First-principles data

[DFT (r2SCAN)] ZrNb7 (P4/mmm), (101) surface: γ_surf = 2.2 J/m2
[DFT (r2SCAN)] K3SrScTi3O10 (#6): B0 = 79 GPa
[r²SCAN+DMFT at 600 K with no U on the anions] TiNbO4 (I41md), double counting: following, bands: r2scan, kelvin: 600, wavelength: 633: DMFT reflectance at 633 nm = 16 %, DMFT absorption coefficient at 633 nm = 6.8 per μm, DMFT absorption onset (α = 5 μm⁻¹) in the insulating state = 1.1 eV, DMFT-calculated solar absorptivity of the insulator at a film thickness of 200 nm = 56 %
[Meep, on r²SCAN] Pd19Pt2Au6O30 (#65): wire grid polarizer contrast ratio at 193 nm = 28.0 dB, wire-grid transmittance T at λ = 193 nm = 28 %
[r²SCAN+U] Cu2ScO4 (#15): mean atomic volume = 10 Å^3/atom
[r²SCAN+rVV10] TmCuZnS3 (#160): E_f = -1.4 eV atom⁻¹
[DFT (r2SCAN)] Ba2Sc2O4(CO3) (P-3m1): D_calc = 4.58 g cm⁻³, energy relative to competing phases = 141 meV per atom, cohesive energy = 6.28 eV atom⁻¹
[r²SCAN+rVV10] (001)-oriented TcF4 surface (#139): γ_surf = 0.3 J/m2
[DFT (r2SCAN)] MgRhB (#62): line resistivity at 8 nm linewidth and 300 K (square cross-section, r2SCAN) = 32.3 μΩ-cm
[DFT (r2SCAN)] SrThTa2O8 (P2): net magnetic moment μ = 0.0 μB per atom
[DFT (r2SCAN)] Sc3Sb2S (#164): B0 = 78 GPa
[DD-r²SCANH with spin-orbit coupling] Rh2Zr2O7 (#227): energy by which the lowest direct gap exceeds the band gap with the DD-r2SCANH functional = 0.26 eV
[DFT (r2SCAN)] MoSi2 (#62): mean atomic volume = 14 Å^3/atom; vs lab value: MoSi2 (I4/mmm): volume 13.42 Å³/atom (diffraction)
[DFT (r2SCAN)] BaTeF6 (#11): E_f = -3.0 eV atom⁻¹
[DFT (r2SCAN)] (131)-oriented Ta2Nb6B surface (#63): γ_surf = 2.5 J/m2
[r²SCAN+rVV10] Ba2MgAsP (#36): net magnetic moment μ = 0.0 μB per atom